{"formula": "ordered In0.25Ga0.75N", "sg": "No. 8", "xc": "PET-OMAD-S+D3(BJ) (machine-learned potential)", "volume [A^3/atom]": 12.2}
{"formula": "Tl2VCS", "sg": "No. 187", "xc": "SevenNet-l3i5 (machine-learned potential)", "volume [A^3/atom]": 19.1}
{"formula": "CaCd2P2", "sg": "No. 164", "xc": "PBEsol", "volume [A^3/atom]": 21.7, "expt.": "volume = 22.28 Å³/atom (diffraction)"}
{"formula": "ZrHfTi2N4", "sg": "No. 12", "xc": "PBE", "volume [A^3/atom]": 10.8}
{"formula": "PaBr4", "sg": "No. 141", "xc": "SevenNet-l3i5 (machine-learned potential)", "volume [A^3/atom]": 32.8, "expt.": "volume = 30.98 Å³/atom (diffraction)"}
{"formula": "ordered In0.2Ga0.8Sb", "sg": "No. 160", "xc": "PET-OMAD-S+D3(BJ) (machine-learned potential)", "volume [A^3/atom]": 28.6}
{"formula": "Sn3Se2Te", "sg": "No. 71", "xc": "r²SCAN", "volume [A^3/atom]": 28.9}
{"formula": "Co2Os", "sg": "C2/c", "xc": "PBEsol", "volume [A^3/atom]": 11.3}
{"formula": "Al2B2PN3", "sg": "No. 6", "xc": "PBEsol", "volume [A^3/atom]": 9.6}
{"formula": "ScInGaAlO6", "sg": "No. 8", "xc": "r2SCAN+D3(BJ)-ATM", "volume [A^3/atom]": 10.9}
{"formula": "Ti2SiO6", "sg": "No. 5", "xc": "rigid-ion Morse (force field)", "volume [A^3/atom]": 16.6}
{"formula": "NiFe", "sg": "No. 12", "xc": "PBEsol", "volume [A^3/atom]": 10.8, "expt.": "NiFe (P4/mmm): volume = 11.49 Å³/atom (diffraction)"}
{"formula": "Cs2SnI6 double perovskite", "xc": "PET-OMat-S (machine-learned potential)", "volume [A^3/atom]": 48.7, "expt.": "volume = 43.67 Å³/atom (293 K, diffraction)"}
{"formula": "Zn4Te3S", "sg": "P-43m", "xc": "Stillinger-Weber (force field)", "volume [A^3/atom]": 26.1}
{"formula": "CuNi11Al4", "sg": "Pm-3m", "xc": "PET-OMat-S (machine-learned potential)", "volume [A^3/atom]": 11.4}
{"formula": "NaNdS2", "sg": "No. 166", "xc": "PBE", "volume [A^3/atom]": 24.5}
{"formula": "BiBa3N", "sg": "P63/mmc", "xc": "AM05", "volume [A^3/atom]": 33.6}
{"formula": "alpha-quartz GeO2", "sg": "P3221", "xc": "PBE", "volume [A^3/atom]": 14.4, "expt.": "volume = 13.53 Å³/atom (diffraction)"}
{"formula": "SnO2", "sg": "No. 137", "xc": "MACE-MPA-0+D3(BJ) (machine-learned potential)", "volume [A^3/atom]": 11.5, "expt.": "SnO2 (P42/mnm): volume = 11.92 Å³/atom (diffraction)"}
{"formula": "Zn3CdTe3Se", "sg": "R3m", "xc": "r²SCAN", "volume [A^3/atom]": 28.6}
{"formula": "LiGaS2", "sg": "I-42d", "xc": "PBEsol", "volume [A^3/atom]": 20.1, "expt.": "LiGaS2 (Pna21): volume = 19.90 Å³/atom (diffraction)"}
{"formula": "Ga2Al4AsPSb4", "sg": "No. 156", "xc": "PET-OMat-S+D3(BJ) (machine-learned potential)", "volume [A^3/atom]": 26.3}
{"formula": "In6AlGaN8", "sg": "No. 8", "xc": "GFN1-xTB (tight binding)", "volume [A^3/atom]": 13.3}
{"formula": "HfPdSi", "sg": "No. 62", "xc": "PBEsol", "volume [A^3/atom]": 15.8, "expt.": "volume = 16.05 Å³/atom (diffraction)"}